TaNi<sub>2</sub>B<sub>2</sub> [No. 139]; SevenNet-l3i5 (machine-learned potential); lowest zone-center optical phonon frequency (negative if imaginary): 144.9 cm-1
KBe<sub>2</sub>BO<sub>3</sub>F<sub>2</sub> [No. 155]; MN12-SX; calculated smallest direct gap: 7.680 eV; vs measured: optical gap = 9.7 eV (7 K, lowest)
AgAlCl<sub>3</sub>Br [No. 1]; GGA-PBEsol; Debye characteristic temperature from elastic data: 110.3 K
MgHg<sub>3</sub>O<sub>4</sub> [No. 139]; GGA-PBEsol; volume per atom: 13.4 Å^3/atom
MoPt2-type WPt<sub>2</sub>, under 8 GPa; HSE06; volume per atom: 14.7 Å^3/atom
Hf<sub>2</sub>TiSiO<sub>8</sub> [No. 35]; LDA+U; volume per atom: 10.5 Å^3/atom
Lu<sub>10</sub>CuAu [No. 139], uniaxial strain ∥ [001]: +2.4%; r²SCAN; D(E) averaged from about 0.4 eV below to about 0.4 eV above E<sub>F</sub>: 1.191 states/eV per atom; energy difference ΔE with respect to the unstrained lattice: 3.546 meV atom⁻¹; σ<sub>uniaxial</sub> (tensile > 0): 1.639 GPa
TiNiSb [No. 129]; HSE06; bulk elastic modulus: 138 GPa
Sc<sub>2</sub>Te [No. 139]; BEEF-vdW; C<sub>33</sub>: 120.3 GPa; C<sub>44</sub>: 27.02 GPa; ν<sub>VRH</sub>: 0.302; polycrystalline longitudinal sound velocity: 4.562 km s⁻¹; transverse elastic wave velocity in the polycrystal: 2.428 km s⁻¹; Debye characteristic temperature from elastic data: 284.4 K
HfRuIrGa [F-43m]; LDA; lowest zone-center optical phonon frequency (negative if imaginary): 172.2 cm-1
GdSiO [No. 12]; r²SCANh; calculated electronic band gap: 1.20 eV
RbMgZnBO<sub>3</sub>Br<sub>2</sub> [No. 146]; mBEEF; orientationally averaged effective hole mass (harmonic average): 3.158 m0
HfSn<sub>2</sub>S<sub>3</sub>Se<sub>3</sub> [No. 156]; LDA; calculated electronic band gap: 0.43 eV
SrCuSi<sub>3</sub> [No. 107]; HSE06; heat of formation: -0.23 eV/atom
KCaBiI<sub>6</sub> [No. 149], (0001) in-plane biaxial strain of +0.8%; DD-RSH-CAM; calculated electronic band gap: 4.53 eV
Al<sub>5</sub>C<sub>3</sub>N [No. 186], (10-10) in-plane biaxial strain of -3%; r²SCAN; volume per atom: 10.8 Å^3/atom; vs measured: unstrained Al5C3N (P63mc): volume = 11.22 Å³/atom (diffraction)
RbAu [No. 225], lattice parameters set to CsAu values; r²SCAN (remark: without LO-TO splitting); highest-frequency Γ mode without LO–TO splitting: 51 cm-1
CaLiZrIn [No. 216]; r²SCAN; volume per atom: 24.0 Å^3/atom
Ba3Sr4O7 [Immm], -1.2% uniaxial strain along [001]; r²SCAN (remark: without LO-TO splitting); highest-frequency Γ mode without LO–TO splitting: 444 cm-1
Ti<sub>2</sub>Pt<sub>2</sub>NiCuAl<sub>2</sub> [No. 115], uniaxial strain ∥ [001]: -1%; GGA-PBEsol; mean strain normal to the load axis: 0.474 %
CsIrSe<sub>2</sub> [No. 166]; HSE06; calculated smallest direct gap: 2.133 eV
Sr<sub>2</sub>Tl<sub>3</sub>GaP<sub>4</sub> [No. 8]; r²SCAN; mean Ga–neighbor distance (4 nearest neighbors): 2.526 angstrom; mean Tl–neighbor distance (4 nearest neighbors): 2.724 angstrom
BaIn4Bi2 [C2/m]; GGA-PBEsol; heat of formation: -0.25 eV/atom
Nb<sub>2</sub>Co [No. 139]; LDA; calculated electronic band gap: 0.00 eV